Computed values

optB88-vdW predicts that tetragonal Cs3IrO4 (cesium iridium oxide) (I4/mmm) has a maximum local spin moment of 0.933 μB.
HSE06 hybrid DFT predicts that the (100) surface of VSiSb (P4/nmm) (5.3 Å film) (remark: doubtful: it includes the strain energy of another functional's geometry) has a surface energy γ of 1.46 J m-2.
HSE06 hybrid DFT predicts that the (0001) surface of rhombohedral K2Na2HgAs2 (potassium sodium mercury arsenide) (R-3m) (9.4 Å film) has a surface energy γ of 0.11 J m-2.
HSE06 hybrid DFT gives Pd substituting for Ni in NiSeS (P213) (1 in 8) (remark: doubtful: it includes the strain energy of another functional's geometry) a substitution energy of 0.01 eV.
MACE-MPA-0 (machine-learned potential) gives neutral indium on the gallium site (In_Ga) (site 1 of 2) in monoclinic InGaN2 (indium gallium nitride) (Cc) (32-atom cell, from the pure elements) an E_f of 1.14 eV.
HSE06 hybrid DFT predicts that rhombohedral Al2 C5 Hf2 Si2 (R3m) has a density of states N(E) averaged over approximately EF ± 0.4 eV of 0.115 states/eV per atom.
r2SCAN meta-GGA gives a substitutional fluorine impurity at the nitrogen site (F_N) in hexagonal C1 N2 Nb2 W1 (P-6m2) (1 in 8) a lattice parameter along the a axis of 2.947 angstrom, a c of 8.804 angstrom, a ⟨d⟩ from the doped site to its 6 NNs of 2.340 angstrom and an atomic volume change ΔΩ/Ω0 of 1.917 %.
r2SCAN meta-GGA predicts that the (101) surface of tetragonal Ta5RhPt4 intermetallic (P4/mmm) (5.5 Å film) has a surface energy γ of 2.61 J m-2.
r²SCAN+SOC predicts that the (100) surface of monoclinic InBiS2 (indium bismuth sulfide) (P2_1/m) (12.5 Å film) (remark: doubtful: it includes the strain energy of another functional's geometry) has a surface energy γ of 0.26 J m-2.
HISS+SOC predicts that a substitutional yttrium impurity at the vanadium site (Y_V) in tetragonal scheelite BiVO4 (25% Y) has a calculated maximum gap around the Fermi energy of 3.140 eV and a calculated energy gap between occupied and unoccupied states of 3.140 eV.
DFT (PBEsol) predicts that Ba3SrCu4O8 (Cm) has a mass density of 5.858 g/cm³, a mean nearest-neighbour distance of 2.047 angstrom, a lattice parameter along the a axis of 7.698 angstrom, a length of lattice vector b of 7.977 angstrom, a c of 8.370 angstrom and a β angle of the conventional unit cell of 103.4 °.
HSE06 hybrid DFT gives the (100) surface of tetragonal TiTaCu intermetallic (P4/nmm) (8.0 Å film) a calculated VBM–CBM gap of 0.00 eV.
N12 gives tetragonal Mg2Zn2Al intermetallic (P4/mbm) a density of states N(E) averaged over approximately EF ± 0.2 eV of 0.372 states/eV per atom.
HSE06 hybrid DFT gives Rb2NaAs (P63/mmc) a calculated VBM–CBM gap of 0.62 eV.
SevenNet-l3i5 (machine-learned potential) predicts that monoclinic InTaO4 (indium tantalum oxide) (C2/m) has a volume per atom of 14.7 Å³/atom. When InTaO4 (P2/c) is measured, the volume is 11.98 Å³/atom (diffraction).
r2SCAN meta-GGA gives Ru substituting for Fe (site 1 of 2) in Fe2Co3 (P-6m2) (25% Ru) a density of states N(E) averaged over approximately EF ± 0.4 eV of 0.937 states/eV per atom, a spin polarisation near the Fermi level of -55.95 %, a total spin magnetic moment of the cell of 17.54 μB and a maximum local spin moment of 2.666 μB.